| crystal | space group | case | functional | remark | result | expt. |
|---|---|---|---|---|---|---|
| tetradymite-type Sb2SeTe2 | - | isolated sheet, 1L | revPBE+D3 | - | computed band-gap energy 0.7 eV | bulk Sb2SeTe2 (R-3m): band gap = 0.34 eV (296 K, optical transmission) |
| Cr2VO4 | Fd-3m | neutral O vacancy, 28-atom cell | GGA-PBEsol | - | N(E) within ~0.4 eV of EF 0.574 states/eV per atom; spin polarization around the Fermi energy 42.97 %; cell spin magnetic moment 34.6 μB; max. atomic spin moment ms 2.990 μB | - |
| Ga2TeSe | P3m1 | sheet, 1 layer | r²SCAN | doubtful | VBM depth below vacuum 5.7 eV | - |
| β-AgMgSb (100) | - | 11.1 Å thin film | PBE+D3 | - | N(E) within ~0.2 eV of EF 0.154 states/eV per atom | - |
| orthorhombic LiC | Immm | biaxially strained by -1.2% in the (001) plane | GGA-PBE | - | computed widest gap in the density of states around EF 3.116 eV; computed HOMO-LUMO gap 3.116 eV | - |
| beta-tin nitride (0001) | P63/m | 5.2 Å thin film | GGA-PBEsol | - | VBM depth below vacuum 5.7 eV | Sn3N4 (Fd-3m): ionisation energy = 5.9 eV (film) |
| Ge2Si | Pm | neutral Si vacancy (site 4 of 4), 24-atom cell | vdW-DF-cx | doubtful | cell spin magnetic moment 0.127 μB; max. atomic spin moment ms 0.014 μB | - |
| rhombohedral GeBi2Te4 | R3m | isolated sheet, 1L | HSE06 | doubtful | electron affinity 4.8 eV | - |
| orthorhombic ZrPtSiGe | Pmm2 | - | LDA | - | ΔEf -0.7 eV/atom | - |
| rock-salt CaTe | Fm-3m | (001) surface, 15.7 Å film | HSE06 | - | computed smallest valence-to-conduction band gap at the same k-point 2.451 eV | - |
| rhombohedral Al3BAs4 (11-20) | R3m | 3.8 Å thin film | PET-OMAD-S (machine-learned potential) | - | surface energy σ 0.6 J m-2 | - |
| orthorhombic HfO2 (hafnium oxide) | Pbca | (001) face, 15.3 Å thin film | GGA-PBE | - | electron affinity 3.4 eV | HfO2 (phase not stated): electron affinity = 2.5 eV |
| orthorhombic Fe5Ni3 | C222 | Zn_Fe defect (site 3 of 4), +2% biaxial strain in the (001) plane (cubic {110}), 10% Zn substitution | optB88-vdW | - | N(E) within ~0.4 eV of EF 0.948 states/eV per atom; spin polarization around the Fermi energy -45.55 %; cell spin magnetic moment 26.22 μB; max. atomic spin moment ms 2.538 μB | - |
| gamma-titanium aluminide (110) | P4/mmm | 17.9 Å thin film | LDA | - | N(E) within ~0.2 eV of EF 0.984 states/eV per atom | - |
| orthorhombic PdNiGeSi (110) | Pmm2 | 4.7 Å thin film | GGA-PBE | - | surface energy σ 0.7 J m-2 | - |
| hexagonal SiC (silicon carbide) | P63/mmc | (10-10) face, 4.9 Å thin film | GGA-PBEsol | - | mean nearest-neighbour (NN) spacing 1.966 angstrom; distance between the top and bottom atomic planes of the slab 3.860 angstrom; shortest nearest-neighbor distance 1.953 angstrom | - |